Relaxed structures from a DFT study of interstitial Co in Sb2S3 (Pnma)

They can include metastable forms and reference structures, such as a clean host or a free molecule. Learned potentials proposed many of the starting structures, and made any amorphous part.

A periodic cell (CoS72Sb48, charge -2, atomic moments summing to 1.1 μB), relaxed in r2SCAN+rVV10:
121
Lattice="0 11.4668 -11.2231 0 -11.4668 -11.2231 -11.522 0 -11.2231" pbc="T T T"
S -11.474 -0.49 -29.799
Sb -9.497 -1.169 -28.099
Sb -11.463 -4.536 -27.302
S -11.478 1.466 -26.971
S -7.672 1.465 -27.027
S -11.509 -2.262 -26.32
S -7.663 -2.313 -26.281
Sb -9.565 2.626 -25.823
S -9.638 -5.201 -25.533
S -9.499 6.213 -25.436
S -5.752 0.503 -24.215
S -9.548 0.631 -24.24
Sb -5.735 -3.191 -24.061
Sb -9.536 -3.119 -24.051
S -11.492 -8.004 -23.477
S -7.657 3.557 -23.412
S -7.745 -4.28 -22.716
S -11.487 7.208 -22.7
S -7.612 7.199 -22.716
Sb -11.509 -10.25 -22.466
Sb -3.887 1.216 -22.461
Sb -7.802 1.081 -22.425
Sb -9.443 -6.894 -21.796
Sb -5.92 4.571 -21.801
S -9.219 -1.191 -21.736
Sb -9.641 4.583 -21.715
S -5.697 -1.395 -21.359
S -9.649 10.075 -21.362
S -1.915 -1.415 -21.338
S -9.629 2.301 -20.728
S -1.913 2.36 -20.689
S -9.652 -9.065 -20.629
S -5.695 2.419 -20.605
Sb -7.715 -2.461 -20.311
Sb -7.633 8.99 -20.335
Sb -3.825 -2.522 -20.08
S -7.627 -6.234 -19.96
S -7.736 5.236 -19.958
S -3.806 -6.278 -19.924
S -3.662 5.386 -19.811
S -7.787 -0.519 -18.595
S -3.868 -0.491 -18.572
S -7.563 10.935 -18.601
Sb -7.674 -8.272 -18.461
Sb -7.685 3.194 -18.468
Sb -3.816 3.244 -18.452
Sb -0.018 3.243 -18.44
S -5.797 -3.43 -17.824
S -1.911 -3.38 -17.844
S -9.559 8.029 -17.824
S -9.667 -3.546 -17.735
S -5.684 7.915 -17.738
S -9.568 -7.163 -17.181
S -5.742 -7.168 -17.158
S -9.628 4.29 -17.16
S -5.785 4.301 -17.189
S -1.925 -7.166 -17.124
S -1.908 4.236 -17.02
Sb -9.715 -1.228 -16.914
Sb -5.85 -1.165 -16.868
Sb -5.64 10.238 -16.927
Sb -1.913 -1.139 -16.85
Sb -7.715 -4.556 -16.056
Sb -3.892 -4.535 -16.058
Sb -7.625 6.9 -16.065
Sb -11.514 -4.649 -15.963
Sb -3.834 6.814 -15.965
S -3.833 -9.994 -15.758
S -7.688 1.473 -15.806
S -3.875 1.473 -15.751
S -7.693 -2.296 -15.062
S -3.84 -2.251 -15.102
S -11.48 -2.406 -14.909
S -3.873 9.051 -14.903
Sb -5.794 2.63 -14.599
Sb -1.917 2.61 -14.551
Sb -5.755 -8.934 -14.472
Sb -1.922 -8.898 -14.479
Sb -9.612 2.541 -14.484
S -5.716 -5.182 -14.297
S -1.921 -5.188 -14.347
S -5.856 6.197 -14.215
S -1.913 6.167 -14.171
S -1.929 -10.918 -12.953
Sb -1.906 -3.102 -12.95
S -9.613 0.507 -12.998
S -5.821 0.626 -13.027
S -1.929 0.551 -13.036
Sb -9.631 -3.177 -12.834
Sb -5.817 -3.088 -12.802
Sb -1.925 8.256 -12.797
S -3.84 3.468 -12.251
S -3.878 -8.002 -12.249
S -7.708 3.545 -12.194
S -0.007 3.468 -12.246
S -3.801 -4.236 -11.607
S -0.032 -4.249 -11.613
S -3.87 7.202 -11.479
Sb -3.842 1.195 -11.269
Sb -0.07 1.192 -11.263
Sb -7.611 1.106 -11.225
S -6.119 -1.207 -10.515
Sb -5.701 4.59 -10.48
Sb -1.913 4.586 -10.489
Sb -1.915 -6.831 -10.434
S -1.9 -1.372 -10.338
S -1.925 2.281 -9.552
S -5.737 2.301 -9.514
Sb -3.567 -2.908 -9.253
Sb -0.242 -2.907 -9.239
Sb -0.002 8.946 -8.864
S -0.034 5.186 -8.702
S -0.155 -6.091 -8.592
Co -1.909 -4.501 -8.317
S -3.731 -0.689 -7.382
S -0.108 -0.706 -7.388
Sb -3.839 3.178 -7.135
Sb -0.011 3.178 -7.143
S -1.919 -3.611 -6.297
Sb -1.918 -1.13 -5.706
S -0.014 1.467 -4.532

A periodic cell (CoS72Sb48, atomic moments summing to 2.6 μB), relaxed in r2SCAN+rVV10:
121
Lattice="0 11.4668 -11.2231 0 -11.4668 -11.2231 -11.522 0 -11.2231" pbc="T T T"
Sb -11.498 3.206 -29.674
Sb -9.607 -1.178 -28.111
S -11.486 1.429 -27.016
S -7.744 1.422 -26.992
S -7.673 -2.278 -26.365
Sb -9.617 2.552 -25.745
S -9.564 -5.125 -25.569
S -9.606 6.263 -25.549
S -5.811 0.541 -24.188
S -9.625 0.557 -24.171
Sb -5.776 -3.185 -24.056
Sb -9.6 -3.123 -23.951
S -7.705 3.462 -23.393
S -11.507 -4.29 -22.786
S -7.688 -4.279 -22.77
S -7.689 7.169 -22.749
Sb -11.492 -10.38 -22.581
Sb -3.812 1.177 -22.455
Sb -7.668 1.194 -22.431
Sb -9.64 -6.979 -21.811
Sb -9.556 4.595 -21.612
Sb -5.756 4.576 -21.649
S -9.603 -1.458 -21.404
S -1.942 -1.45 -21.413
S -5.78 -1.439 -21.396
S -9.616 9.981 -21.377
S -9.593 -9.246 -20.799
S -1.941 2.303 -20.691
S -9.64 2.327 -20.629
S -5.762 2.31 -20.649
Sb -7.673 -2.546 -20.118
Sb -3.853 -2.532 -20.136
Sb -7.684 8.899 -20.112
S -11.468 -6.28 -20.008
S -7.717 -6.273 -19.996
S -3.964 -6.241 -19.979
S -7.671 5.202 -19.856
S -3.828 5.232 -19.932
S -11.52 -0.509 -18.628
S -7.692 -0.517 -18.603
S -3.843 -0.517 -18.622
S -0.023 -0.519 -18.621
S -7.687 10.949 -18.635
Sb -3.77 3.184 -18.481
Sb -7.721 -8.241 -18.444
Sb -7.604 3.114 -18.368
S -9.612 8.032 -17.884
S -5.747 8.023 -17.88
S -1.942 -3.453 -17.837
S -9.611 -3.4 -17.822
S -5.773 -3.437 -17.845
S -9.622 4.344 -17.31
S -9.609 -7.151 -17.156
S -2.07 -7.192 -17.234
S -1.86 4.301 -17.194
S -5.851 -7.151 -17.139
S -5.701 4.265 -17.144
Sb -5.774 -1.166 -16.858
Sb -1.929 -1.181 -16.857
Sb -5.769 10.284 -16.879
Sb -9.609 -1.141 -16.827
Sb -3.869 -4.552 -16.078
Sb -0.031 -4.556 -16.07
Sb -11.514 -4.543 -16.078
Sb -7.684 -4.542 -16.077
Sb -7.66 6.92 -16.121
Sb -3.831 6.907 -16.09
S -4.043 -10.073 -15.854
S -3.703 1.403 -15.847
S -7.492 1.472 -15.833
S -7.697 -2.264 -15.092
S -3.848 -2.29 -15.079
S -0.009 -2.28 -15.103
Sb -10.568 3.622 -15.089
S -3.848 9.176 -15.117
Sb -2.1 -8.947 -14.689
Sb -5.621 2.551 -14.666
Sb -5.855 -8.929 -14.527
Sb -1.868 2.531 -14.545
S -5.77 6.26 -14.352
S -5.785 -5.204 -14.322
S -1.929 -5.204 -14.331
S -1.93 6.263 -14.335
Co -8.777 2.142 -14.122
S -2.001 -10.928 -13.047
S -9.613 0.408 -12.99
S -5.687 0.506 -13.048
S -1.888 0.527 -13.001
Sb -9.62 -3.197 -12.782
Sb -5.773 -3.188 -12.784
Sb -1.925 -3.174 -12.829
Sb -1.939 8.285 -12.805
S -7.773 3.275 -12.389
S -0.063 -8.061 -12.213
S -3.885 -8.006 -12.178
S -3.793 3.44 -12.209
S -0.013 3.471 -12.167
S -3.838 -4.289 -11.556
S -3.87 7.183 -11.56
S -0.033 7.169 -11.543
Sb -3.906 1.133 -11.328
Sb -7.709 1.079 -11.23
Sb -0.006 1.182 -11.219
Sb -1.928 -6.923 -10.514
Sb -5.752 4.569 -10.46
Sb -1.935 4.571 -10.55
S -5.758 -1.464 -10.18
S -1.902 -1.454 -10.189
S -5.817 2.273 -9.556
S -1.935 2.367 -9.404
Sb -3.827 -2.547 -8.928
Sb -0.008 -2.549 -8.898
Sb -0.02 8.918 -8.894
S -0.044 5.259 -8.724
S -3.831 -0.52 -7.418
Sb -0.181 3.149 -7.425
Sb -3.971 3.193 -7.217
S -1.915 -3.437 -6.636
Sb -1.924 -1.161 -5.675
S -0.215 1.463 -4.646
S -0.003 -2.278 -3.861

A periodic cell (CoS72Sb48, charge +2, atomic moments summing to 2.7 μB), relaxed in r2SCAN+rVV10:
121
Lattice="0 11.4668 -11.2231 0 -11.4668 -11.2231 -11.522 0 -11.2231" pbc="T T T"
S -11.467 -0.563 -29.875
Sb -9.606 -1.149 -28.148
S -7.708 1.448 -27.026
S -7.652 -2.342 -26.312
Sb -9.615 2.549 -25.74
S -9.647 -5.203 -25.594
S -9.544 6.266 -25.599
S -9.62 0.53 -24.23
S -5.768 0.51 -24.249
Sb -9.639 -3.15 -24.084
Sb -5.832 -3.147 -24.126
S -11.504 -8.019 -23.485
S -7.688 3.445 -23.485
S -7.72 -4.248 -22.828
S -11.468 7.219 -22.828
S -7.653 7.198 -22.801
Sb -11.504 1.217 -22.457
Sb -7.674 1.176 -22.493
Sb -3.838 1.166 -22.503
Sb -9.61 -6.907 -21.73
Sb -9.581 4.558 -21.735
Sb -5.748 4.557 -21.713
S -9.607 -1.419 -21.467
S -9.579 10.05 -21.469
S -5.762 -1.482 -21.432
S -1.899 -1.479 -21.431
S -9.6 -9.165 -20.731
S -9.592 2.3 -20.734
S -5.755 2.287 -20.742
S -1.916 2.287 -20.743
Sb -11.499 8.899 -20.251
Sb -7.682 -2.566 -20.247
Sb -11.519 -2.512 -20.218
Sb -7.667 8.955 -20.221
Sb -3.829 -2.534 -20.053
S -7.658 5.219 -19.967
S -3.835 5.213 -19.962
S -7.716 -6.231 -19.91
S -3.831 -6.213 -19.873
S -11.472 5.239 -19.909
S -7.718 -0.561 -18.653
S -3.832 -0.493 -18.653
S -11.505 -0.516 -18.646
S -7.681 10.949 -18.646
Sb -7.653 3.203 -18.45
Sb -7.699 -8.278 -18.406
Sb -11.491 3.192 -18.405
Sb -3.834 3.182 -18.449
Sb -0.016 3.203 -18.45
S -5.744 -3.432 -17.908
S -1.92 -3.433 -17.906
S -5.761 8.046 -17.892
S -9.624 -3.472 -17.847
S -9.562 7.993 -17.843
S -9.64 -7.169 -17.156
S -9.552 4.299 -17.154
S -5.738 4.276 -17.166
S -1.934 4.275 -17.164
S -5.772 -7.2 -17.147
S -1.895 -7.198 -17.144
Sb -5.762 -1.178 -16.874
Sb -1.901 -1.179 -16.873
Sb -9.579 -1.149 -16.922
Sb -5.74 10.323 -16.89
Sb -3.834 7.002 -16.313
Sb -3.832 -4.561 -16.161
Sb -11.34 -4.536 -16.218
Sb -7.851 6.93 -16.213
Sb -7.598 -4.599 -16.073
Sb -0.067 -4.599 -16.068
S -3.834 -10.03 -15.807
S -11.483 1.449 -15.803
S -7.666 1.419 -15.808
S -3.835 1.407 -15.844
S -0.006 1.419 -15.807
S -7.641 -2.298 -15.154
S -3.832 -2.291 -15.168
S -0.024 -2.297 -15.152
S -3.832 9.193 -15.171
Sb -5.754 2.516 -14.599
Sb -1.917 2.517 -14.599
Sb -5.766 -8.934 -14.545
Sb -1.906 -8.932 -14.544
Sb -9.578 2.549 -14.518
S -5.725 -5.208 -14.352
S -1.943 -5.208 -14.35
S -5.688 6.224 -14.318
S -1.976 6.23 -14.319
Co -3.83 5.521 -13.233
S -1.902 -10.954 -13.024
S -9.571 0.532 -13.005
S -5.734 0.53 -13.015
S -1.939 0.532 -13.013
Sb -9.553 -3.149 -12.864
Sb -1.84 8.321 -12.896
Sb -5.739 -3.171 -12.831
Sb -1.931 -3.171 -12.829
S -3.835 -8.04 -12.268
S -7.655 3.475 -12.224
S -3.837 3.517 -12.168
S -0.014 3.472 -12.229
S -3.835 -4.284 -11.564
S -0.016 -4.269 -11.574
S -3.829 7.157 -11.626
Sb 0.001 -10.287 -11.27
Sb -3.837 1.133 -11.315
Sb -7.69 1.217 -11.234
Sb -1.918 -6.909 -10.491
Sb -5.795 4.599 -10.352
Sb -1.871 4.599 -10.346
S -5.733 -1.404 -10.216
S -1.935 -1.405 -10.214
S -5.76 2.316 -9.445
S -1.91 2.311 -9.449
Sb -3.833 -2.536 -8.953
S -0.013 -6.247 -8.741
S -3.833 -0.507 -7.407
Sb -3.833 3.18 -7.198
S -1.908 -3.419 -6.672
Sb -1.919 -1.143 -5.667
S -0.013 -2.339 -3.874

A periodic cell (CoS72Sb48, charge -5), relaxed in r2SCAN+rVV10:
121
Lattice="0 11.4668 -11.2231 0 -11.4668 -11.2231 -11.522 0 -11.2231" pbc="T T T"
Sb -9.415 -1.054 -28.321
Sb -11.432 -4.488 -27.295
S -7.817 1.419 -27.142
S -7.693 -2.147 -26.703
S -11.488 -2.162 -26.468
Sb -9.594 2.551 -25.892
S -9.565 -5.002 -25.626
S -9.554 6.135 -25.44
S -5.881 0.42 -24.262
S -9.543 0.61 -24.205
Sb -6.124 -3.013 -23.849
Sb -9.044 -2.649 -23.796
S -11.376 -8.094 -23.564
S -11.52 3.484 -23.42
S -7.64 3.544 -23.413
S -7.603 7.146 -22.794
S -11.497 7.142 -22.727
S -7.773 -4.389 -22.514
Sb -7.678 1.138 -22.514
Sb -3.71 1.239 -22.335
Sb -9.507 -6.941 -21.77
Sb -5.928 4.591 -21.743
S -9.246 -1.233 -21.624
Sb -9.721 4.596 -21.625
S -5.807 -1.497 -21.4
S -2.056 -1.454 -21.437
S -9.689 9.988 -21.429
S -1.939 2.323 -20.854
S -9.627 2.322 -20.669
S -5.625 2.431 -20.608
S -9.764 -9.07 -20.549
Sb -7.655 8.985 -20.366
Sb -3.849 -2.602 -20.15
Sb -7.735 -2.522 -20.144
S -7.711 -6.306 -19.87
S -7.688 5.218 -19.936
S -3.813 -6.304 -19.827
S -3.804 5.514 -19.643
S -0.117 -0.422 -18.751
S -7.562 11.007 -18.808
S -3.976 -0.501 -18.652
S -7.79 -0.529 -18.575
Sb -7.673 3.139 -18.406
Sb -11.495 3.186 -18.376
Sb -3.813 3.34 -18.433
Sb -0.096 3.276 -18.421
Sb -7.7 -8.395 -18.345
S -9.662 8.142 -18.106
S -1.951 -3.373 -17.917
S -5.599 8.026 -17.938
S -5.834 -3.486 -17.825
S -9.643 -3.575 -17.711
S -5.759 -7.243 -17.155
S -9.567 4.263 -17.155
S -9.64 -7.219 -17.144
S -1.893 -7.201 -17.1
S -5.787 4.29 -17.133
Sb -5.755 -1.174 -16.937
Sb -1.82 -1.145 -16.89
S -1.943 4.287 -16.944
Sb -5.603 10.268 -16.943
Sb -9.717 -1.279 -16.833
Sb -7.771 -4.623 -16.078
Sb -3.854 -4.552 -16.09
Sb -7.742 6.907 -16.118
Sb -3.988 6.956 -16.029
S -7.568 1.466 -15.868
Sb -0.127 6.778 -15.889
S -3.784 -10.003 -15.686
S -11.468 1.438 -15.698
S -0.06 1.427 -15.743
S -3.858 1.463 -15.724
S -3.828 -2.282 -15.14
S -3.978 9.228 -15.058
S -7.698 -2.408 -15
S -11.502 -2.406 -14.93
Sb -5.787 2.657 -14.651
Sb -1.937 2.6 -14.496
Sb -1.864 -8.917 -14.407
S -1.834 -5.165 -14.399
Sb -5.641 -8.939 -14.299
S -5.679 -5.266 -14.347
Sb -9.6 2.479 -14.338
S -6.07 6.404 -14.287
S -2.047 6.217 -14.197
S -9.452 0.384 -13.03
S -5.773 0.687 -12.995
S -1.89 -10.941 -12.906
Sb -9.629 -3.233 -12.868
Sb -5.837 -3.144 -12.948
Sb -1.84 -3.104 -12.888
S -1.946 0.58 -12.948
Sb -1.996 8.202 -12.581
S -3.945 -8.1 -12.422
S -3.852 3.5 -12.123
S -7.719 3.566 -12.098
S -3.788 -4.196 -11.672
S -0.072 -4.325 -11.61
Sb -7.628 0.988 -11.271
Sb -0.063 1.242 -11.173
S -3.633 6.986 -11.245
Sb -3.831 1.222 -11.145
Sb -0.092 -10.195 -11.045
S -6.184 -1.239 -10.653
Sb -2.055 4.657 -10.47
S -1.788 -1.398 -10.378
Sb -1.907 -5.868 -10.301
Sb -5.808 4.561 -10.339
S -1.919 2.264 -9.471
S -5.74 2.279 -9.391
Sb -0.222 -2.953 -9.201
Sb -3.56 -2.742 -9.13
Sb -0.012 8.915 -8.811
S -0.004 5.231 -8.636
S -0.144 -5.987 -8.422
Co -1.968 -4.399 -8.299
S -3.57 -0.639 -7.452
S -0.019 -0.754 -7.348
Sb -3.815 3.115 -7.111
S -1.945 -3.618 -6.284
Sb -1.889 -1.136 -5.659

A periodic cell (CoS72Sb48, charge -4, atomic moments summing to 0.5 μB), relaxed in r2SCAN+rVV10:
121
Lattice="0 11.4668 -11.2231 0 -11.4668 -11.2231 -11.522 0 -11.2231" pbc="T T T"
S -11.438 -0.492 -29.829
Sb -9.552 -1.163 -28.106
Sb -11.509 -4.53 -27.274
S -7.752 1.474 -27.091
S -11.495 1.474 -26.982
S -11.519 -2.253 -26.324
S -7.652 -2.338 -26.261
Sb -9.56 2.646 -25.9
S -9.642 -5.217 -25.546
Sb -5.725 2.501 -25.545
S -5.873 0.403 -24.246
S -9.566 0.669 -24.236
Sb -5.704 -3.214 -24.069
Sb -9.511 -3.095 -24.086
S -11.392 -8.069 -23.578
S -11.512 3.487 -23.405
S -7.64 3.543 -23.376
S -7.73 -4.305 -22.759
S -11.469 7.146 -22.712
S -7.639 7.101 -22.585
Sb -7.702 1.019 -22.514
Sb -3.727 1.287 -22.253
Sb -9.476 -6.9 -21.806
S -9.183 -1.248 -21.832
Sb -5.882 4.527 -21.81
Sb -9.62 4.573 -21.567
S -5.676 -1.457 -21.388
S -1.841 -1.475 -21.399
S -9.603 10.012 -21.368
S -1.903 2.325 -20.803
S -9.698 -9.033 -20.596
S -9.629 2.291 -20.632
S -5.62 2.42 -20.555
Sb -7.704 -2.512 -20.361
Sb -7.651 8.965 -20.18
Sb -3.797 -2.544 -20.066
Sb -11.501 8.918 -20.08
S -3.796 -6.253 -19.894
S -7.651 -6.246 -19.946
S -7.681 5.191 -19.9
S -3.712 5.509 -19.65
S -7.799 -0.506 -18.722
S -3.782 -0.454 -18.679
S -7.575 10.946 -18.583
Sb -7.653 -8.3 -18.406
Sb -7.676 3.125 -18.401
Sb -3.755 3.296 -18.425
Sb -0.021 3.352 -18.439
S -5.744 -3.378 -17.96
S -9.743 -3.465 -17.869
S -1.904 -3.37 -17.858
S -9.548 8.016 -17.817
S -5.69 7.937 -17.723
S -5.75 -7.169 -17.15
S -5.739 4.271 -17.154
S -9.556 -7.155 -17.146
S -1.92 -7.148 -17.095
S -9.599 4.263 -17.145
Sb -5.904 -1.105 -16.987
S -1.896 4.301 -16.959
Sb -9.692 -1.195 -16.941
Sb -1.982 -1.126 -16.867
Sb -5.638 10.233 -16.848
Sb -7.655 -4.536 -16.103
Sb -7.634 6.88 -16.055
Sb -11.45 -4.543 -16.016
Sb -3.944 -4.476 -16.04
S -7.588 1.439 -15.872
Sb -3.785 6.82 -15.949
S -3.809 1.462 -15.757
S -3.837 -10.002 -15.684
S -7.717 -2.171 -15.339
S -3.875 -2.171 -15.155
S -11.41 -2.313 -14.962
S -3.867 9.081 -14.927
Sb -5.78 2.591 -14.666
Sb -1.896 2.611 -14.522
Sb -1.932 -8.906 -14.403
S -1.974 -5.148 -14.351
S -9.388 -5.178 -14.27
S -5.812 -5.025 -14.344
Sb -9.657 2.511 -14.326
S -5.824 6.178 -14.225
S -1.857 6.209 -14.203
S -9.486 0.418 -13.016
S -5.782 0.63 -12.993
S -1.901 0.572 -12.992
S -1.916 -10.91 -12.877
Sb -1.969 -3.07 -12.903
Sb -9.463 -3.186 -12.718
Sb -1.844 8.26 -12.748
Sb -6.139 -2.813 -12.624
S -3.963 -8.077 -12.326
S -7.712 3.543 -12.174
S -3.811 3.49 -12.212
S -0.022 -4.177 -11.655
S -3.785 -4.259 -11.6
S -3.814 7.182 -11.507
Sb -7.663 1.111 -11.296
Sb -3.801 1.227 -11.218
Sb -0.009 1.213 -11.216
Sb -0.099 -10.188 -11.071
Sb -1.882 4.583 -10.516
S -1.982 -1.359 -10.365
S -6.126 -1.258 -10.443
Sb -5.691 4.604 -10.385
Sb -1.948 -5.88 -10.271
S -1.91 2.297 -9.509
S -5.715 2.319 -9.449
Sb -3.59 -2.882 -9.199
Sb -0.253 -2.752 -9.135
S -0.031 5.196 -8.652
S -0.048 -5.934 -8.431
Co -1.879 -4.371 -8.299
S -3.77 -0.693 -7.35
S -0.206 -0.635 -7.444
Sb -3.829 3.201 -7.124
Sb -0.001 3.174 -7.108
S -1.906 -3.584 -6.291
Sb -1.916 -1.095 -5.682
S -0.023 1.466 -4.464

A periodic cell (CoS36Sb24, charge +3), relaxed in r2SCAN+rVV10:
61
Lattice="0 0 -11.2231 0 -11.4668 0 -11.522 0 0" pbc="T T T"
Sb -7.608 -10.364 -11.187
Sb -11.376 -10.35 -11.178
Sb -9.47 -6.994 -10.495
Sb -5.575 -7.056 -10.341
Sb -1.861 -6.992 -10.346
S -5.842 -1.49 -10.21
S -2.289 -1.11 -10.154
S -9.657 -1.499 -10.137
Co -3.608 -10.808 -9.566
S -9.535 -9.301 -9.5
S -5.442 -9.393 -9.318
S -1.922 -9.372 -9.331
Sb -7.733 -2.597 -8.889
Sb -3.926 -2.537 -8.878
S -11.485 -6.385 -8.704
S -7.539 -6.424 -8.718
Sb -0.039 -2.452 -8.721
S -3.726 -6.235 -8.597
S -3.913 -0.394 -7.51
S -7.74 -0.517 -7.417
S -0.128 -0.383 -7.376
Sb -7.603 -8.385 -7.091
Sb -11.412 -8.336 -7.06
Sb -3.716 -8.272 -7.074
S -9.8 -3.333 -6.816
S -5.773 -3.38 -6.652
S -2 -3.372 -6.607
S -9.487 -7.186 -5.918
S -5.719 -7.2 -5.86
S -1.75 -7.166 -5.813
Sb -9.697 -1.089 -5.721
Sb -5.953 -1.142 -5.616
Sb -1.964 -1.15 -5.525
Sb -3.914 -4.486 -4.897
Sb -0.08 -4.505 -4.867
Sb -7.717 -4.563 -4.769
S -3.792 -9.928 -4.587
S -7.648 -10.056 -4.539
S -11.403 -10.018 -4.508
S -7.783 -2.205 -3.993
S -0.066 -2.205 -3.915
S -3.903 -2.267 -3.843
Sb -5.735 -8.784 -3.468
Sb -1.825 -8.796 -3.398
Sb -9.526 -8.923 -3.208
S -5.86 -5.18 -3.13
S -1.955 -5.183 -3.141
S -9.649 -5.138 -3.119
S -1.825 -11.01 -1.98
S -5.703 -11 -1.914
S -9.476 -10.984 -1.715
Sb -1.98 -3.205 -1.622
Sb -5.811 -3.186 -1.48
Sb -9.666 -3.208 -1.425
S -3.749 -7.959 -1.194
S -11.466 -8.106 -0.955
S -7.535 -8.085 -0.896
Sb -3.737 -10.287 -0.686
S -7.716 -4.363 -0.261
S -3.881 -4.319 -0.325
S -0.08 -4.308 -0.274

A periodic cell (CoS72Sb48, charge +3), relaxed in r2SCAN+rVV10:
121
Lattice="0 11.4668 -11.2231 0 -11.4668 -11.2231 -11.522 0 -11.2231" pbc="T T T"
S -11.502 -0.4 -29.833
Sb -9.494 -1.123 -28.152
S -7.738 1.407 -27.077
S -7.699 -2.282 -26.401
S -11.473 -2.23 -26.392
Sb -9.596 2.531 -25.75
S -9.589 -5.18 -25.526
S -9.543 6.259 -25.529
S -5.808 0.436 -24.513
S -9.619 0.499 -24.225
Sb -5.73 -3.195 -24.088
Sb -9.559 -3.179 -23.938
S -11.501 3.428 -23.426
S -7.607 3.373 -23.437
Sb -3.863 1.095 -23.22
S -11.47 -4.334 -22.723
S -7.622 -4.23 -22.726
S -7.623 7.119 -22.749
Sb -11.514 1.139 -22.471
Sb -11.464 -10.37 -22.429
Sb -7.738 1.129 -22.45
Sb -9.716 -6.978 -21.733
Sb -9.5 4.513 -21.739
Sb -5.684 4.367 -21.582
S -9.574 -1.44 -21.35
S -5.51 -1.209 -21.36
S -2.269 -1.169 -21.401
S -9.519 9.957 -21.368
Co -3.898 0.45 -20.895
S -9.517 2.218 -20.763
S -9.672 -9.271 -20.746
S -5.642 2.019 -20.607
S -2.105 1.998 -20.614
Sb -7.574 8.874 -20.171
Sb -11.484 -2.563 -20.119
Sb -3.809 -2.597 -20.111
S -7.76 -6.274 -19.972
Sb -7.647 -2.378 -19.965
S -7.569 5.058 -19.952
S -11.431 5.193 -19.969
S -3.845 -6.222 -19.945
Sb -11.376 8.971 -19.915
S -3.848 5.125 -19.83
S -3.848 -0.464 -18.692
S -7.572 10.935 -18.67
Sb -7.719 -8.283 -18.464
S -7.64 -0.38 -18.529
Sb -11.458 3.188 -18.437
Sb -7.65 3.106 -18.268
Sb -0.026 3.101 -18.291
Sb -3.841 3.125 -18.241
S -9.667 8.121 -18.081
S -9.463 -3.364 -17.964
S -1.89 -3.389 -17.858
S -5.701 8.006 -17.857
S -5.728 -3.391 -17.797
S -9.641 -7.182 -17.165
S -5.799 -7.218 -17.198
S -1.864 -7.208 -17.196
S -9.557 4.301 -17.144
S -5.776 4.281 -17.059
S -1.903 4.276 -17.074
Sb -5.701 10.295 -16.907
Sb -9.601 -1.154 -16.838
Sb -1.802 -1.158 -16.804
Sb -5.761 -1.149 -16.749
Sb -3.784 6.945 -16.227
Sb -7.62 -4.549 -16.078
Sb -3.815 -4.536 -16.072
Sb -11.468 -4.594 -15.998
Sb -0.01 -4.556 -16.035
Sb -7.631 6.864 -16
S -3.834 -9.975 -15.934
S -11.464 1.415 -15.829
S -0.002 1.443 -15.757
S -7.677 1.456 -15.721
S -3.84 1.469 -15.724
S -11.453 -2.291 -15.114
S -7.64 -2.263 -15.102
S -3.792 -2.281 -15.08
S -3.817 9.138 -15.11
Sb -5.787 -8.842 -14.776
Sb -1.894 -8.843 -14.757
Sb -9.605 2.534 -14.483
Sb -1.928 2.564 -14.457
S -5.717 -5.224 -14.355
Sb -5.75 2.573 -14.428
S -5.787 6.245 -14.355
S -1.85 6.244 -14.36
S -1.851 -5.205 -14.339
S -1.889 -11.018 -13.258
S -9.586 0.484 -12.982
S -5.737 0.504 -12.982
S -1.918 0.507 -12.986
Sb -1.905 8.264 -12.86
Sb -5.704 -3.224 -12.763
Sb -9.575 -3.207 -12.727
Sb -1.87 -3.196 -12.722
S -3.854 -8.038 -12.479
S -0.085 -8.125 -12.191
S -7.696 3.405 -12.21
S -3.826 3.433 -12.22
S -3.832 7.162 -11.609
S -3.773 -4.366 -11.55
S -0.012 7.22 -11.514
Sb -7.662 1.13 -11.239
Sb -3.823 1.163 -11.239
Sb -5.796 4.575 -10.451
Sb -1.86 4.571 -10.471
Sb -2.036 -7.123 -10.36
S -5.674 -1.475 -10.224
S -1.875 -1.477 -10.203
S -5.764 2.31 -9.453
S -1.9 2.314 -9.456
Sb -3.782 -2.58 -8.936
S -0.122 -6.418 -8.74
S -3.787 -0.539 -7.428
S -0.002 -0.529 -7.389
Sb -3.825 3.171 -7.324
S -1.887 -3.456 -6.615
Sb -1.888 -1.164 -5.661

A periodic cell (CoS36Sb24, charge +3), relaxed in r2SCAN+rVV10 with forces of up to 0.20 eV/Å left:
61
Lattice="0 0 -11.2231 0 -11.4668 0 -11.522 0 0" pbc="T T T"
Sb -7.756 -10.263 -11.024
Sb -9.629 -6.932 -10.377
Sb -5.804 -6.942 -10.393
Sb -1.946 -6.872 -10.278
S -1.878 -1.642 -10.3
S -9.569 -1.538 -10.196
S -5.737 -1.508 -10.196
S -9.701 -9.24 -9.435
S -5.78 -9.246 -9.444
Co -1.82 -11.227 -9.26
S -2.051 -9.037 -8.951
Sb -11.411 -2.762 -8.967
Sb -3.855 -2.716 -8.994
Sb -7.64 -2.619 -8.891
S -7.727 -6.3 -8.638
S -11.508 -6.216 -8.592
S -3.963 -6.225 -8.587
S -3.433 -0.395 -7.865
S -0.273 -0.428 -7.848
S -7.637 -0.514 -7.442
Sb -7.728 -8.259 -7.037
Sb -3.915 -8.237 -7.045
Sb -0.022 -8.249 -7.05
S -9.635 -3.338 -6.755
S -1.869 -3.454 -6.679
S -5.634 -3.364 -6.743
S -9.584 -7.16 -5.752
S -1.959 -7.182 -5.814
Sb -1.848 -1.155 -5.778
S -5.923 -7.137 -5.715
Sb -9.428 -1.15 -5.66
Sb -5.776 -1.195 -5.635
Sb -11.418 -4.508 -4.922
Sb -3.75 -4.521 -4.944
Sb -7.572 -4.636 -4.842
S -0.071 -10.033 -4.558
S -3.929 -10.031 -4.509
S -7.775 -10.096 -4.377
S -7.618 -2.098 -4.069
S -11.47 -2.237 -3.935
S -3.795 -2.245 -3.945
Sb -9.714 -8.92 -3.265
Sb -1.997 -8.939 -3.296
Sb -5.817 -8.911 -3.225
S -1.862 -5.197 -3.201
S -9.464 -5.083 -3.155
S -5.757 -5.099 -3.148
S -1.963 -10.999 -1.787
Sb -1.845 -3.167 -1.791
S -5.758 -10.97 -1.672
S -9.788 -10.966 -1.64
Sb -5.721 -3.151 -1.456
Sb -9.513 -3.139 -1.448
S -7.747 -8.066 -0.918
S -3.812 -8.044 -0.876
S -0.168 -8.018 -0.833
S -11.461 -4.304 -0.413
S -3.762 -4.279 -0.378
S -7.614 -4.346 -0.271
Sb -3.945 -10.34 -0.059
Sb -0.089 -10.315 -0.065
